At the Boltzmann equation in PET-MAD, on a structure that the potential relaxed and DFT didn't level, trigonal La3Ga5HfO14 [#150] (temperature: 300) shows a share of the lattice thermal conductivity that is tunnelling between modes at 300 K by the Boltzmann equation in a learned potential of 29.40 %, a share of the heat-carrying phonons' scattering that is by four-phonon collisions at 300 K by the Boltzmann equation in a learned potential of 8.4 %, a free path beyond which half of the heat is carried at 300 K by the Boltzmann equation in a learned potential of 9.0 nm, a lattice thermal conductivity along a at 300 K by the Boltzmann equation in a learned potential of 1.26 W/(m K), a lattice thermal conductivity along b at 300 K by the Boltzmann equation in a learned potential of 1.26 W/(m K) and a lattice thermal conductivity along c at 300 K by the Boltzmann equation in a learned potential of 2.00 W/(m K).
At the r²SCAN+rVV10 level, the (11-21) surface of Ca2PtInGaAs3 [P-6m2] shows a work function of 4.1 eV.
According to r²SCAN+rVV10, ScGeTe3 [R-3] has a volume of 31 Å³ per atom.
According to r2SCAN, rhombohedral NaLiYScSeS3 [#160] has a density of 3.21 g/cm³, an energy above competing phases of 51 meV/atom and a cohesive energy of 4.77 eV/atom.
Experimentally, LiInS2 (Pna21) has a band gap of 3.56 eV (298 K). At the HSE06 level, chalcopyrite LiInS2 [I-42d] shows a calculated least direct gap of 3.27 eV.
When ZnO (P63mc) is measured, the thermal conductivity is 60 W/(m K) (wurtzite, in the basal plane) and the thermal conductivity is 54 W/(m K) (single crystal, along c, 300 K). At the r2SCAN level, ZnO shows a lattice thermal conductivity along a at 300 K by the Boltzmann equation in r2SCAN of 46.45 W/(m K), a lattice thermal conductivity along b at 300 K by the Boltzmann equation in r2SCAN of 46.45 W/(m K), a lattice thermal conductivity along c at 300 K by the Boltzmann equation in r2SCAN of 52.90 W/(m K), a free path beyond which half of the heat is carried at 300 K by the Boltzmann equation in r2SCAN of 120.0 nm, a mean lattice thermal conductivity with one isotope of each element at 300 K by the Boltzmann equation in r2SCAN of 53.85 W/(m K) and a share of the heat-carrying phonons' scattering that is by four-phonon collisions at 300 K by the Boltzmann equation in r2SCAN of 14.5 %.
According to PBEsol, monoclinic CaMnAlF7 [#10] has a density of 2.98 g/cm³ and an energy above competing phases of 35 meV/atom.
According to r2SCAN, tetragonal PtS [#84] has a lattice thermal conductivity in its best direction at 300 K by the Boltzmann equation in r2SCAN of 32.77 W/(m K).
According to r²SCAN+rVV10, the sulvanite-type Cu3VTe4 (100) surface has a surface energy of 0.6 J/m².
At the r²SCAN+rVV10 level, monoclinic AsS2 [#4] shows a lattice thermal conductivity in its best direction at 300 K by the Boltzmann equation in r2SCAN of 2.37 W/(m K).
At the r²SCAN+D4 level, CuGaAlF7 [Imma] shows a shear modulus of 45 GPa and a Young's modulus of 114 GPa.
As measured, YbVO4 (I41/amd) has a volume of 12.87 Å³/atom (diffraction). At the r2SCAN level, YbVO4 [I41/amd] shows a volume of 13 Å³ per atom.